PdNi2Cd [P4/mmm] was studied in r2SCAN, where its mean density of states in a window of roughly ±0.2 eV centred on EF equals 0.727 states/eV per atom, its ⟨vF⟩ equals 3.741 10⁵ m/s, its spin polarization near the Fermi level equals -62.56 %, its modulus of rigidity (Hill average) equals 55.63 GPa, its aggregate Young's modulus Y (VRH) equals 149.3 GPa and its single-crystal elastic constant C11 equals 207.6 GPa. Sc4InGaN2 [P-6m2] was studied in PBEsol, where its mean density of states in a window of roughly ±0.2 eV centred on EF equals 0.524 states/eV per atom, its modulus of rigidity (Hill average) equals 76.50 GPa, its aggregate Young's modulus Y (VRH) equals 187.1 GPa, its single-crystal elastic constant C11 equals 223.4 GPa, its single-crystal elastic constant C12 equals 64.51 GPa and its single-crystal elastic constant C13 equals 54.36 GPa. BiNiO3 [R3m] was studied in PBEsol, where its mean density of states in a window of roughly ±0.2 eV centred on EF equals 0.398 states/eV per atom, its spin polarization near the Fermi level equals -17.56 % and its largest atomic spin magnetic moment equals 0.194 μB. Measurements on BiNiO3 (P-1) find an ordered moment of 1.76 μB (for Ni, 5 K, neutron powder diffraction). Within PBEsol+SOC, YPtPdIn [P63mc] is found to have a mean density of states in a window of roughly ±0.2 eV centred on EF of 0.562 states/eV per atom. Within PBEsol, TaTiNb5Pd [Immm] (uniaxially strained by +1.2% along [100]) is found to have a mean density of states in a window of roughly ±0.2 eV centred on EF of 1.268 states/eV per atom, a strain energy Es of 1.123 meV atom⁻¹ and an applied uniaxial stress (σ > 0 for tension) of 1.694 GPa. Within PBEsol, Ba2ScBiN6 [P4/mmm] (+2.4% [110] uniaxial strain, lateral dimensions fixed) is found to have a mean density of states in a window of roughly ±0.2 eV centred on EF of 1.069 states/eV per atom, a strain energy Es of 4.036 meV atom⁻¹ and an applied uniaxial stress (σ > 0 for tension) of 3.373 GPa. Within LDA, MoCu [Pm-3m] is found to have a mean density of states in a window of roughly ±0.2 eV centred on EF of 1.171 states/eV per atom and a ⟨vF⟩ of 4.353 10⁵ m/s. SrNiPdSi [P-6m2] was studied in SOGGA, where its mean density of states in a window of roughly ±0.2 eV centred on EF equals 0.550 states/eV per atom and its energy relative to the R3m phase equals -1.35 meV atom⁻¹. Within r2SCAN, Hf3NbCN2 [Imm2] (+1% [001] uniaxial strain, lateral dimensions fixed) is found to have a mean density of states in a window of roughly ±0.2 eV centred on EF of 0.395 states/eV per atom, a strain energy Es of 1.664 meV atom⁻¹ and an applied uniaxial stress (σ > 0 for tension) of 4.284 GPa. CaTcF6 [P312] was studied in r2SCAN (remark: doubtful: the average over energy may be far from the value at the Fermi level itself, and can even change the other way), where its mean density of states in a window of roughly ±0.2 eV centred on EF equals 2.021 states/eV per atom. GaB4P5 [R3m] ((0001)-plane biaxial strain: -1.5%) was studied in MS0, where its mean density of states in a window of roughly ±0.2 eV centred on EF equals 0.083 states/eV per atom. Lu2GeSe [R-3m] was studied in r2SCAN+D3(BJ)-ATM, where its mean density of states in a window of roughly ±0.2 eV centred on EF equals 0.139 states/eV per atom.